DFT results

tetragonal SnCoRh2 in I4/mmm / GGA-PBEsol / volume 14.2 A^3/atom
Co2Ni in P-3m1 / MACE-MPA-0 (machine-learned potential) / incompressibility 204 GPa
rhombohedral Cu4AgRu2 in R3m / PET-OMAD-S (machine-learned potential) / volume 12.9 A^3/atom
hexagonal CuAgCs2Te2 in P-6m2 / PBEsol+D3(BJ)+SOC (remark: doubtful: the gap is so narrow that the bands may be inverted) / directional harmonic mean hole mass ⟨1/m_h*⟩⁻¹ 0.092 mₑ
NbRh2Al in Fm-3m / PET-OMAD-S (machine-learned potential) / volume 14.7 A^3/atom
monoclinic TaHf3S2Te5Se in Pm, (010) in-plane biaxial strain of -3% / rVV10 / electronic density of states near the Fermi level (within about 0.4 eV) 0.411 states/eV per atom / energy relative to the unstrained structure 11.57 meV per atom / mean in-plane normal stress in the tension-positive convention -2.362 GPa
trigonal Ga3In5Te4Se4 in P3m1, (0001) in-plane biaxial strain of -0.5% / HSE06+D3 / calculated E_g 0.83 eV
CH4N2Se in P21/c, on the lattice of CH4N2S / SCAN0 / calculated E_g 5.78 eV
SnS2O8 in C2/m, at 3 GPa / DFT-LDA / calculated E_g^dir 2.890 eV
Y2CoTiO6 in R-3 / GGA-PBEsol (remark: without LO-TO splitting) / ω_max(Γ) 700 cm⁻¹
rhombohedral In4HgP4Se in R3m / r²SCAN / directional harmonic mean hole mass ⟨1/m_h*⟩⁻¹ 0.159 mₑ
orthorhombic Hg3BeSeTe3 in Amm2 / r²SCAN (remark: without LO-TO splitting) / ω_max(Γ) 429 cm⁻¹
Pt5Ag in P4/mmm, -0.8% biaxial strain in the (100) plane / r²SCAN / volume 15.5 A^3/atom
orthorhombic Zn3Ni6V2Ta in Cmmm / HSE / Debye characteristic temperature from elastic data 442.1 K
monoclinic C5FeO5 in C2/c / rVV10 / volume 15.2 A^3/atom; vs observed: volume 16.01 Å³/atom (diffraction)
tetragonal Al4GeSb2Se in I-42m / GGA-PBEsol / lowest zone-center optical phonon frequency (negative if imaginary) 68.65 cm⁻¹
C7H5F2NO in P21, at 4 GPa / DFT-LDA / calculated E_g 3.23 eV
orthorhombic InTlNa2I4 in Imma / SCAN / directional harmonic mean hole mass ⟨1/m_h*⟩⁻¹ 1.381 mₑ
tetragonal magnesium boron nitride (Mg3BN3) in P4/mmm / vdW-DF2 / lowest zone-center optical phonon frequency (negative if imaginary) 164.8 cm⁻¹
orthorhombic Fe2RhNiMg4Sb4 in I222 / GGA-PBEsol / volume 18.5 A^3/atom
monoclinic Pb2Si3O8 in C2/m / MS2 (remark: doubtful: it includes the strain energy of another functional's geometry) / formation energy from the elements -2.28 eV/atom
CuSnSb in F-43m / PET-OMAD-S (machine-learned potential) / incompressibility 72 GPa
Mo2CrRuN4 in P3m1, P3m1 order with 9% unlike pairs / HSE12s / calculated E_g 0.00 eV
monoclinic CrScMg2O6 in C2/m / r²SCAN / magnetic moment 0.10 μ_B/atom